Calculated properties

Task: estimate the r2SCAN result for the zinc cadmium oxide ZnCdO2 (P4/mmm) (remark: doubtful: so small a gap may close between the k-points).
Answer: calculated energy band gap 0.02 eV

Task: estimate the HSE06 result for Pb2HfZrO6 (P4/mmm).
Answer: calculated energy band gap 3.48 eV

Q: What does LDA give for the tantalum niobium phosphide TaNbP2 (P-6)?
A: The calculated energy band gap is 0.00 eV.

Q: What does HSE06 give for GeSi2 (Cm) (at 2 GPa)?
A: The calculated energy band gap is 0.95 eV.

Task: estimate the r2SCAN result for YSc4GaN6 (Cm) (on the lattice of YSc4InN6).
Answer: calculated energy band gap 0.97 eV

Task: estimate the HSE06@PBE result for K6OBr4 (R-3c).
Answer: calculated energy band gap 3.25 eV

Q: What does HSE06@PBE give for lanthanum orthotantalate (P2/c)?
A: The calculated energy band gap is 5.82 eV.

Q: What does LDA give for GeSi3 (P-4m2)?
A: The calculated energy band gap is 0.22 eV.

Q: What does r2SCAN+D3(BJ) give for indium(II) sulfide (R3m)?
A: The calculated energy band gap is 1.27 eV.
When InS (Pnnm) is measured, the band gap is 1.9 eV (single crystal, 300 K, optical measurements).

Task: estimate the TPSS result for SbAl2PAs2 (Cm) (remark: doubtful: the gap is so narrow that the bands may be crossed or inverted).
Answer: calculated energy band gap 0.10 eV

Q: What does PBE0@PBE give for a free-standing 2D crystal of diarsenic triselenide?
A: The calculated energy band gap is 1.82 eV.

Task: estimate the WC result for Hf3VCN3 (Amm2) (treated as non-magnetic).
Answer: calculated energy band gap 0.00 eV